Within r2SCAN meta-GGA, Cu5Ge (R32) (+0.75% uniaxial strain along [11-20]) is found to have a lattice constant a of 4.450 Å, a c of 12.56 Å, a ρ of 8.979 g/cm3, a ⟨d<sub>NN</sub>⟩ of 2.559 Å, a minimum first-shell distance around Cu of 2.554 Å and a distance from Cu to its farthest first-shell neighbor of 2.589 Å. Within HSE06 hybrid DFT, rhombohedral In<sub>6</sub>AlAs<sub>6</sub>P (R3m, no. 160) (biaxial ε<sub>∥</sub> = -2%, (0001) plane) is found to have a lattice constant a of 4.164 Å, a c of 73.71 Å, a ρ of 5.383 g/cm3, a ⟨d<sub>NN</sub>⟩ of 2.550 Å, a minimum first-shell distance around As of 2.517 Å and a distance from As to its farthest first-shell neighbor of 2.644 Å. Within r2SCAN meta-GGA, monoclinic Nb-V-Mo compound NbVMo<sub>4</sub> (P2<sub>1</sub>/m, no. 11) (biaxial ε<sub>∥</sub> = +2.4%, (001) plane) is found to have a lattice constant a of 2.798 Å, a b-axis lattice constant of 4.544 Å, a c of 15.08 Å, a ρ of 9.141 g/cm3, a ⟨d<sub>NN</sub>⟩ of 2.647 Å and a minimum first-shell distance around Nb of 2.725 Å. orthorhombic AuTaS<sub>3</sub> (gold tantalum sulfide) (Cmcm, no. 63) (external pressure of 16 GPa) was studied in r2SCAN meta-GGA, where its lattice constant a equals 3.234 Å, its b-axis lattice constant equals 13.57 Å, its c equals 7.499 Å, its ρ equals 9.567 g/cm3, its ⟨d<sub>NN</sub>⟩ equals 2.393 Å and its minimum first-shell distance around S equals 2.287 Å. Within r2SCAN meta-GGA, IrNiPd4 (Amm2) is found to have a lattice constant a of 4.518 Å, a b-axis lattice constant of 2.718 Å, a c of 14.06 Å, a ρ of 13.02 g/cm3 and a ⟨d<sub>NN</sub>⟩ of 2.674 Å. Ba2HgSbBi (Cmc21) was studied in r2SCAN meta-GGA, where its lattice constant a equals 4.987 Å, its b-axis lattice constant equals 18.70 Å, its c equals 8.397 Å, its ρ equals 6.838 g/cm3, its ⟨d<sub>NN</sub>⟩ equals 3.215 Å and its minimum first-shell distance around Ba equals 3.455 Å. monoclinic Ca<sub>2</sub>ZnSb<sub>2</sub> (calcium zinc antimonide) (C2/m, no. 12) (biaxial ε<sub>∥</sub> = +2%, (010) plane) was studied in r2SCAN meta-GGA, where its lattice constant a equals 12.52 Å, its b-axis lattice constant equals 4.336 Å, its c equals 12.05 Å, its ρ equals 4.577 g/cm3, its ⟨d<sub>NN</sub>⟩ equals 2.887 Å and its minimum first-shell distance around Zn equals 2.677 Å. tetragonal cadmium diarsenide (I4<sub>1</sub>22, no. 98) (biaxial ε<sub>∥</sub> = +2%, (110) plane) was studied in HSE06 hybrid DFT, where its lattice constant a equals 8.097 Å, its c equals 4.795 Å, its ρ equals 5.544 g/cm3, its ⟨d<sub>NN</sub>⟩ equals 2.542 Å, its minimum first-shell distance around Cd equals 2.744 Å and its distance from Cd to its farthest first-shell neighbor equals 2.771 Å. When unstrained CdAs2 (I4122) is measured, a = 7.954, c = 4.678 Å. When unstrained CdAs2 (tetragonal, I4122) is measured, the density is 5.88 g/cm³. Within r2SCAN meta-GGA, hexagonal ScHfN (scandium hafnium nitride) (P-6m2, no. 187) (external pressure of 10 GPa) is found to have a lattice constant a of 3.104 Å, a c of 10.41 Å, a ρ of 9.084 g/cm3 and a ⟨d<sub>NN</sub>⟩ of 2.334 Å. Within DFT (PBEsol), tetragonal Rh-Co compound Rh<sub>5</sub>Co (P4/mmm, no. 123) (uniaxially strained by -1% along [001]) is found to have a lattice constant a of 2.668 Å, a c of 10.95 Å, a ρ of 12.21 g/cm3, a ⟨d<sub>NN</sub>⟩ of 2.604 Å, a minimum first-shell distance around Co of 2.546 Å and a distance from Co to its farthest first-shell neighbor of 2.668 Å. orthorhombic Ag-Au-In-Bi compound Ag<sub>10</sub>Au<sub>2</sub>In<sub>3</sub>Bi (Pmmm, no. 47) was studied in r2SCAN meta-GGA, where its lattice constant a equals 5.924 Å, its b-axis lattice constant equals 5.964 Å, its c equals 8.578 Å, its ρ equals 11.10 g/cm3 and its ⟨d<sub>NN</sub>⟩ equals 2.937 Å. Within HSE06+D3, monoclinic C<sub>14</sub>H<sub>24</sub>Si<sub>2</sub> (C2/m, no. 12) is found to have a lattice constant a of 13.91 Å, a b-axis lattice constant of 10.52 Å, a ρ of 1.057 g/cm3, a ⟨d<sub>NN</sub>⟩ of 1.133 Å, a β angle of the conventional unit cell of 107.1 degrees and a minimum first-shell distance around C of 1.083 Å. Experimentally, it has a = 14.083, b = 10.649, c = 5.723 Å (single crystal, 173 K, single-crystal X-ray diffraction, on the paper's own axes). Within rev-vdW-DF2, monoclinic hafnium(IV) chloride (P2/c, no. 13) (biaxial ε<sub>∥</sub> = +1%, (001) plane) is found to have a lattice constant a of 6.350 Å, a b-axis lattice constant of 7.426 Å, a c of 6.165 Å, a ρ of 3.877 g/cm3, a ⟨d<sub>NN</sub>⟩ of 2.381 Å and a minimum first-shell distance around Cl of 2.313 Å. As measured, HfCl4 (P2/c) has a = 6.327, b = 7.377, c = 6.2 Å (diffraction, on the paper's own axes). As measured, unstrained HfCl4 (P2/c) has a density of 3.9 g/cm³. triclinic ScICl (P1, no. 1) (biaxial ε<sub>∥</sub> = +0.75%, (001) plane) was studied in r²SCAN+D3(BJ), where its lattice constant a equals 7.538 Å, its b-axis lattice constant equals 7.648 Å, its c equals 7.835 Å, its ρ equals 3.881 g/cm3, its ⟨d<sub>NN</sub>⟩ equals 2.688 Å and its minimum first-shell distance around Cl equals 2.548 Å. Within HSE06+D3, monoclinic dibismuth triselenide (C2/m, no. 12) is found to have a lattice constant a of 14.92 Å, a b-axis lattice constant of 4.030 Å, a c of 9.780 Å, a ρ of 7.422 g/cm3, a ⟨d<sub>NN</sub>⟩ of 2.715 Å and a β angle of the conventional unit cell of 94.49 degrees. When Bi2Se3 (R-3m) is measured, the density is 7500 kg/m³. Within r2SCAN meta-GGA, hexagonal CuIn<sub>6</sub>Sb<sub>2</sub> (copper indium antimonide) (P-62m, no. 189) is found to have a lattice constant a of 7.848 Å, a c of 4.305 Å, a ρ of 7.203 g/cm3 and a ⟨d<sub>NN</sub>⟩ of 2.919 Å.